{"formula": "ZrSc4N2", "sg": "R3m", "xc": "r²SCAN", "max. atomic moment [Bohr magnetons]": 0.33, "spontaneous magnetization [T]": 0.06, "spin polarization ratio at the Fermi energy (absolute value) [%]": 18, "FM stabilisation energy against the most favourable competing order [meV per magnetic atom]": 9}
{"formula": "Ti3Mn2N5", "sg": "P4/mmm", "xc": "r²SCAN", "max. atomic moment [Bohr magnetons]": 3.49, "spontaneous magnetization [T]": 0.00, "spin polarization ratio at the Fermi energy (absolute value) [%]": 0.00, "FM stabilisation energy against the most favourable competing order [meV per magnetic atom]": -66}
{"formula": "Co3MnSc2", "sg": "P63/mmc", "xc": "r²SCAN+rVV10", "max. atomic moment [Bohr magnetons]": 3.11, "spontaneous magnetization [T]": 0.87, "spin polarization ratio at the Fermi energy (absolute value) [%]": 40, "FM stabilisation energy against the most favourable competing order [meV per magnetic atom]": 40}
{"formula": "V2LaBaO6", "sg": "P4/mmm", "xc": "r²SCAN", "remark": "the magnetic order is undecided", "max. atomic moment [Bohr magnetons]": 1.10, "spontaneous magnetization [T]": 0.00, "spin polarization ratio at the Fermi energy (absolute value) [%]": 0.00}
{"formula": "Zn3CoTe4", "sg": "P-4m2", "xc": "r²SCAN+rVV10", "max. atomic moment [Bohr magnetons]": 2.24, "spontaneous magnetization [T]": 0.00, "FM stabilisation energy against the most favourable competing order [meV per magnetic atom]": -140}
{"formula": "NiMg4Ca2Se7", "sg": "R-3m", "xc": "r²SCAN", "max. atomic moment [Bohr magnetons]": 1.44, "spontaneous magnetization [T]": 0.00, "FM stabilisation energy against the most favourable competing order [meV per magnetic atom]": -10}
{"formula": "Ga2RuO7", "sg": "P1", "xc": "r²SCAN+rVV10", "max. atomic moment [Bohr magnetons]": 0.67, "spontaneous magnetization [T]": 0.00, "spin polarization ratio at the Fermi energy (absolute value) [%]": 0.00}
{"formula": "NiCoIr2O6", "sg": "Pmn21", "xc": "r²SCAN+U", "max. atomic moment [Bohr magnetons]": 2.61, "FM stabilisation energy against the most favourable competing order [meV per magnetic atom]": -72}
{"formula": "Ti2ZrSi", "sg": "Cmcm", "xc": "r²SCAN", "max. atomic moment [Bohr magnetons]": 0.62, "spontaneous magnetization [T]": 0.00, "spin polarization ratio at the Fermi energy (absolute value) [%]": 0.00, "FM stabilisation energy against the most favourable competing order [meV per magnetic atom]": -17}
{"formula": "Fe8K2O13", "sg": "R-3m", "xc": "r²SCAN+U", "max. atomic moment [Bohr magnetons]": 3.95, "spontaneous magnetization [T]": 0.20, "spin polarization ratio at the Fermi energy (absolute value) [%]": 100, "FM stabilisation energy against the most favourable competing order [meV per magnetic atom]": -226}
{"formula": "Sn2MnHf", "sg": "Pnnm", "xc": "r²SCAN", "max. atomic moment [Bohr magnetons]": 3.69, "spontaneous magnetization [T]": 0.50, "spin polarization ratio at the Fermi energy (absolute value) [%]": 6, "FM stabilisation energy against the most favourable competing order [meV per magnetic atom]": 12}
{"formula": "copper chromium disulfide (CuCrS2)", "sg": "R3m", "measured": "ordered moment 2.37 μB (for Cr, by neutron diffraction)", "xc": "r²SCAN", "max. atomic moment [Bohr magnetons]": 2.75, "spontaneous magnetization [T]": 0.00, "FM stabilisation energy against the most favourable competing order [meV per magnetic atom]": -4}
{"formula": "V2RuO5", "sg": "P-1", "xc": "r²SCAN+U", "remark": "the magnetic order is undecided", "max. atomic moment [Bohr magnetons]": 1.27, "spontaneous magnetization [T]": 0.28, "spin polarization ratio at the Fermi energy (absolute value) [%]": 100}
{"formula": "NbSn2SiS6", "sg": "P1", "xc": "r²SCAN+rVV10", "max. atomic moment [Bohr magnetons]": 0.28, "spontaneous magnetization [T]": 0.00, "spin polarization ratio at the Fermi energy (absolute value) [%]": 0.00, "FM stabilisation energy against the most favourable competing order [meV per magnetic atom]": -9}
{"formula": "CaBiFeO4", "sg": "Pna21", "xc": "r²SCAN+U", "max. atomic moment [Bohr magnetons]": 3.70, "spontaneous magnetization [T]": 0.00, "FM stabilisation energy against the most favourable competing order [meV per magnetic atom]": -5}
{"formula": "GaMnMg2LaP4", "sg": "P3m1", "xc": "r²SCAN+rVV10", "max. atomic moment [Bohr magnetons]": 3.85, "spontaneous magnetization [T]": 0.00, "spin polarization ratio at the Fermi energy (absolute value) [%]": 17, "FM stabilisation energy against the most favourable competing order [meV per magnetic atom]": -373}
{"formula": "Cu3RuMnAs", "sg": "P21/m", "xc": "r²SCAN", "max. atomic moment [Bohr magnetons]": 4.02, "spontaneous magnetization [T]": 0.00, "spin polarization ratio at the Fermi energy (absolute value) [%]": 0.00, "FM stabilisation energy against the most favourable competing order [meV per magnetic atom]": -32}
{"formula": "cobalt(II) fluoride (CoF2)", "sg": "Pbcn", "measured": "CoF2 (P42/mnm): ordered moment 2.57 μB (for Co, at a low temperature)", "xc": "r²SCAN+U", "max. atomic moment [Bohr magnetons]": 2.64, "spontaneous magnetization [T]": 0.00, "FM stabilisation energy against the most favourable competing order [meV per magnetic atom]": -14}
{"formula": "Sc2B", "sg": "P-6m2", "xc": "r²SCAN", "max. atomic moment [Bohr magnetons]": 0.47, "spontaneous magnetization [T]": 0.04, "spin polarization ratio at the Fermi energy (absolute value) [%]": 3, "FM stabilisation energy against the most favourable competing order [meV per magnetic atom]": -4}
{"formula": "Al4Cu2NiMn", "sg": "R-3m", "xc": "r²SCAN", "max. atomic moment [Bohr magnetons]": 3.85, "spontaneous magnetization [T]": 0.42, "spin polarization ratio at the Fermi energy (absolute value) [%]": 23, "FM stabilisation energy against the most favourable competing order [meV per magnetic atom]": 9}
{"formula": "MoNi2O5", "sg": "P-1", "xc": "r²SCAN+U", "max. atomic moment [Bohr magnetons]": 1.69, "spontaneous magnetization [T]": 0.00, "spin polarization ratio at the Fermi energy (absolute value) [%]": 38, "FM stabilisation energy against the most favourable competing order [meV per magnetic atom]": -53}
{"formula": "MnPb2O4", "sg": "P-421c", "xc": "r²SCAN+U", "max. atomic moment [Bohr magnetons]": 2.61, "spontaneous magnetization [T]": 0.00, "FM stabilisation energy against the most favourable competing order [meV per magnetic atom]": -1}
{"formula": "Mn3BSb", "sg": "Pm-3m", "xc": "r²SCAN", "max. atomic moment [Bohr magnetons]": 3.27, "spontaneous magnetization [T]": 1.67, "spin polarization ratio at the Fermi energy (absolute value) [%]": 65, "FM stabilisation energy against the most favourable competing order [meV per magnetic atom]": 59}
{"formula": "Ir2FeSc", "sg": "Fm-3m", "xc": "r²SCAN", "max. atomic moment [Bohr magnetons]": 3.56, "spontaneous magnetization [T]": 0.92, "spin polarization ratio at the Fermi energy (absolute value) [%]": 35, "FM stabilisation energy against the most favourable competing order [meV per magnetic atom]": 122.1}
{"formula": "Fe3Sb2O7Br", "sg": "R3m", "xc": "r²SCAN+U+rVV10", "max. atomic moment [Bohr magnetons]": 3.87, "spontaneous magnetization [T]": 0.00, "FM stabilisation energy against the most favourable competing order [meV per magnetic atom]": -35}
{"formula": "Rh2AlFeO6", "sg": "Pmma", "xc": "r²SCAN+U", "max. atomic moment [Bohr magnetons]": 3.79, "spontaneous magnetization [T]": 0.00, "FM stabilisation energy against the most favourable competing order [meV per magnetic atom]": -125}
{"formula": "alpha-manganese arsenide", "measured": "ordered moment 3.4 μB (NiAs type, for Mn), saturation magnetisation 0.842 T (hexagonal)", "xc": "r²SCAN", "max. atomic moment [Bohr magnetons]": 3.72, "spontaneous magnetization [T]": 1.23, "spin polarization ratio at the Fermi energy (absolute value) [%]": 7, "FM stabilisation energy against the most favourable competing order [meV per magnetic atom]": 71}
{"formula": "Mn3O2S", "sg": "C2/m", "xc": "r²SCAN", "max. atomic moment [Bohr magnetons]": 4.08, "spontaneous magnetization [T]": 0.00, "FM stabilisation energy against the most favourable competing order [meV per magnetic atom]": -215.5}
{"formula": "VRu2O5", "sg": "I41/amd", "xc": "r²SCAN+U", "max. atomic moment [Bohr magnetons]": 0.52, "spontaneous magnetization [T]": 0.12, "spin polarization ratio at the Fermi energy (absolute value) [%]": 100, "FM stabilisation energy against the most favourable competing order [meV per magnetic atom]": -6}
{"formula": "Fe2TcB", "sg": "I-4", "xc": "r²SCAN", "max. atomic moment [Bohr magnetons]": 2.60, "spontaneous magnetization [T]": 1.38, "spin polarization ratio at the Fermi energy (absolute value) [%]": 18, "FM stabilisation energy against the most favourable competing order [meV per magnetic atom]": 23}
{"formula": "NiBi2O5", "sg": "C2/c", "xc": "r²SCAN+U+rVV10", "max. atomic moment [Bohr magnetons]": 1.69, "spontaneous magnetization [T]": 0.00, "FM stabilisation energy against the most favourable competing order [meV per magnetic atom]": -4}
{"formula": "Fe2Ni2Ir", "sg": "I4/mmm", "xc": "r²SCAN", "max. atomic moment [Bohr magnetons]": 3.22, "spontaneous magnetization [T]": 1.63, "spin polarization ratio at the Fermi energy (absolute value) [%]": 35, "FM stabilisation energy against the most favourable competing order [meV per magnetic atom]": 34}